First-principles data

tetragonal AlBr₆Cs₂Cu (P4/mmm) by GGA-PBE -> DOS near EF (about ±0.2 eV) 0.118 states/eV per atom
tetragonal OSb₂Se₂ (P4/nmm), -1% uniaxial strain along [100] by PBE+D3(BJ) -> atomic volume 21.8 A^3/atom
tetragonal ordered Mg₀.₈Zn₀.₂O (I4/mmm) by MACE-MPA-0 (machine-learned potential) -> C44 120.8 GPa, νH 0.231, polycrystalline P-wave velocity 8.345 km/s, transverse wave speed cT in a polycrystalline solid 4.939 km/s, Debye temperature derived from elastic moduli 762.0 K
Rb2CaH4 (I4/mmm), -2% biaxial strain in the (110) plane by r²SCAN -> unit-cell edge length a 4.462 Å, lattice constant c 14.48 Å, crystal density 2.478 g/cm^3, mean nearest-neighbour distance 2.414 Å, shortest bond length from Rb to its first coordination sphere 2.821 Å, maximum distance from Rb to its first-shell neighbors 3.206 Å [experiment: unstrained Rb2CaH4 (I4/mmm): a = 4.498, c = 14.829 Å (293 K, neutron powder diffraction)]
hexagonal MnNiP (P6̄2m) by GGA-PBEsol -> atomic volume 10.9 A^3/atom
tetragonal FeLi₂Te₂ (P4̄m2), spins ferromagnetic by GGA-PBEsol -> DOS near EF (about ±0.4 eV) 0.710 states/eV per atom, spin polarisation near the Fermi level -86.89 %, largest local spin magnetic moment μ_spin 3.312 Bohr magnetons
trigonal ordered Ta₀.₅Nb₀.₅C (P3m1) by GGA-PBE -> DOS near EF (about ±0.4 eV) 0.431 states/eV per atom
rhombohedral Al₂C₃Zr₅ (R3̄m) by GGA-PBEsol -> C33 249.7 GPa, C44 100.8 GPa
epsilon-cobalt monosilicide by PET-OMAD-S (machine-learned potential) -> min. optical phonon freq. at Γ (imag. as negative) 184.7 cm^-1
orthorhombic AlRuTaTi (Pmmm) by RPBE (remark: doubtful: it relaxed to a cell whose proportions differ from the given one's by over 8%) -> atomic volume 16.1 A^3/atom
NbSe2, sheet by vdW-DF2 -> vacuum work function 5.78 eV
trigonal BaCdH₂Sn (P3m1) by GGA-PBEsol (remark: doubtful: differences from other cells or methods may come from unequal k-meshes, smearings or other settings) -> bulk modulus B 39 GPa